Simulation summary

ZrNb9 (P4/m), (120) surface / r²SCAN / surface energy γ 2.26 J/m²
Pb2SnO6 (P42/mnm), temperature: 300, grain: 50 / Boltzmann equation in PET-MAD, on a structure that the potential relaxed and DFT didn't / average lattice thermal conductivity at 300 K for a grain size of 50 nm (BTE, machine-learning potential) 6.97 W m-1 K-1
trigonal HfZr2Se6 (P-31m, No. 162), start: r²SCAN, carriers: electrons / G₀W₀@r²SCAN, with spin-orbit coupling where it matters, averaged at 300 K, over all directions / average electron effective mass (G0W0) 0.58 m0
C14 Laves phase ScTc2 (P63/mmc, No. 194), spin-orbit: if heavy / linear response in r²SCAN / EPC constant λ 1.70
Bi2Ge2O7 (Fd-3m) / HSE06 / electronic dielectric constant 5.23 / lowest zone-centre optical mode frequency -70 cm^-1 / highest zone-centre phonon wavenumber with the longitudinal-optical (LO) correction 706 cm^-1
BaGe2Te5 (I-42d) / r²SCAN+rVV10 / magnetic moment 0.00 μB per atom
3C-AlN / HSE06 / calculated minimum direct energy gap 5.58 eV / D_calc 3.27 g cm⁻³ / energy relative to the most stable decomposition products 26 meV/atom [measured: AlN (2H, P63mc): density 3.26 g/cm³; AlN (F-43m): smallest direct gap 5.93 eV (film, spectroscopic ellipsometry)]
cubic ordered Ta0.5Nb0.5Re(211) surface (Fm-3m, No. 225) / r²SCAN / vacuum work function 4.06 eV
tetragonal Sr3Ta2O8 (I41/a, No. 88) / HSE06 / calculated minimum direct energy gap 5.75 eV
orthorhombic Rb7NbBi2Sb2 (Pmn21, No. 31) / HSE06 / calculated band gap 1.29 eV
tetragonal FeAlN2 (I-42d, No. 122) / r²SCAN / magnetic moment 0.00 μB per atom
rhombohedral Al2V2S5 (R3m, No. 160) / r²SCAN+rVV10 / B_0 47 GPa
VNiGa (F-43m) / r²SCAN / cell volume per atom 14.0 Å³ per atom
tetragonal Zr2Al5Si (P-4m2, No. 115) / phonons alone in PBEsol, at 300 K / electron MFP at 300 K 18.8 nm
monoclinic NbVO4 (P2/c, No. 13) / r²SCANh / calculated band gap 2.14 eV
Mg4As2Te (Fd-3m) / HSEsol (remark: without LO-TO splitting) / top zone-centre optical mode 342 cm^-1
tetragonal ZnPtO2 (P42/mmc, No. 131) / r²SCAN / magnetic moment 0.00 μB per atom
rhombohedral LiHf4S7 (R3m, No. 160) / r²SCAN+rVV10 / rigidity modulus 31 GPa / tensile modulus 76 GPa
triclinic Na8CaPdSc4O12 (P-1, No. 2) / HSE06 / calculated minimum direct energy gap 4.14 eV / calculated fundamental gap including spin–orbit effects 4.04 eV
trigonal Co2PtAl3 (P-3m1, No. 164) / Meep, on r²SCAN / photomask dense-line image contrast 97.6 % / reticle-induced offset in best focus between two pitches 5.9 nm
orthorhombic Ga2O3 (Cmc21, No. 36) / r²SCAN / rigidity modulus 33 GPa / tensile modulus 85 GPa [measured: Ga2O3 (C2/m): Young's modulus 209.3 GPa (single crystal, resonant ultrasound spectroscopy); Ga2O3 (β, C2/m): shear modulus 88 GPa (single crystal)]
orthorhombic Ba3PbTe4 (Cmcm, No. 63) / r²SCAN+rVV10 / magnetic moment 0.00 μB per atom
orthorhombic Li3UF6 (Cmcm, No. 63) / HSE06 / maximum atomic magnetic moment μ_max 2.55 μ_B / magnetization 0.33 T / min(E_non-FM) − E_FM 0.0 meV per magnetic atom
rhombohedral NiPd(BO3)2 (R-3, No. 148) / r²SCAN+U / cell volume per atom 9.0 Å³ per atom
tetragonal Sm8Si4O14Te5Se (I41/amd, No. 141) / r²SCANh / energy relative to the most stable decomposition products 37 meV/atom
monoclinic Cs2KGaOS2(010) surface (P21/c, No. 14) / r²SCAN / surface energy γ 0.28 J/m²
LiLuF4 (I41/amd) / r²SCAN / electronic dielectric constant 2.16 / lowest zone-centre optical mode frequency 73 cm^-1 / highest zone-centre phonon wavenumber with the longitudinal-optical (LO) correction 709 cm^-1
tetragonal ordered Cd0.5Zn0.5Br2 (I41cd, No. 110) / r²SCAN / magnetic moment 0.00 μB per atom
tetragonal ZrMoGe4 (P4/mmm, No. 123) / r²SCAN with the coupling to phonons / linear specific heat coefficient at the r2SCAN level 6.57 mJ/(mol K²)
CsCN3 (P-1) / HSE06 / cell volume per atom 20.2 Å³ per atom
tetragonal Mg4NbRh5 (P4/m, No. 83) / r²SCAN, from the optical spectrum / plasma frequency ω_p of the free electrons 4.25 eV
Sr4Ga8Ge15 (R3) / HSE06 / calculated band gap 0.78 eV